Computed values

1. C2 Pd1 Rb2 in P-3m1: an optimally tuned hybrid with spin-orbit coupling theoretical Eg 2.88 eV; vs experiment: optical gap = 2.77 eV (at the absorption edge's inflection point, at an unstated temperature, by diffuse reflectance, on a powder)
2. Ba1 O2 Zn1 in P3_121: r²SCAN (remark: without LO-TO splitting) top zone-centre optical mode 629 cm^-1
3. Sn(OH)2 in C2/c: r2SCAN+rVV10 net magnetization 0.00 μ_B/atom
4. Al2 As2 K2 O7 in P-3m1: HSE theoretical Eg 5.64 eV
5. spinel Sn3N4 in Fd-3m: r²SCAN electron band mass 0.12 m_0
6. Ag1 Au1 Br4 in I4/mcm: r2SCAN+rVV10 Vzz(Br) 56.16 10²¹ V/m², Br quadrupolar asymmetry parameter ηQ 0.37, nuclear quadrupole resonance frequency of ⁷⁹Br 214.2 MHz, ⁷⁹Br nuclear quadrupole coupling constant 419.2 MHz
7. Pt1 Te1 in R-3m: vdW-DF-cx heat of formation -0.26 eV atom⁻¹
8. Be1 Si1 Ta2 in Amm2: GGA-PBEsol cell volume per atom 13.8 Å^3/atom
9. LaCuOSe in P4/nmm: r²SCAN heat of formation -2.22 eV atom⁻¹
10. Cr1 N3 Rb3 in P-1: HSE theoretical lowest direct bandgap 1.81 eV
11. Au1 Ga8 Rb3 in I-4m2: r²SCAN heat of formation -0.24 eV atom⁻¹
12. Al1 Lu2 Si2 in Immm: GGA-PBEsol room-temperature resistivity 20.8 μΩ·cm
13. La2ZnSiO6 in R-3: r²SCAN net magnetization 0.00 μ_B/atom
14. Li2HgIn2 in I4/mmm: r2SCAN+rVV10 density ρ 7.44 g/cm3, ΔE vs. competing phases 39 meV atom⁻¹, cohesive energy 2.14 eV atom⁻¹, electronic density of states at the Fermi level N(EF) 0.26 per eV per atom
15. N2 Ru1 Th2 in I4/mmm: GGA-PBEsol net magnetization 0.00 μ_B/atom
16. VO2(ClO2) in P21: r2SCAN+rVV10 heat of formation -1.31 eV atom⁻¹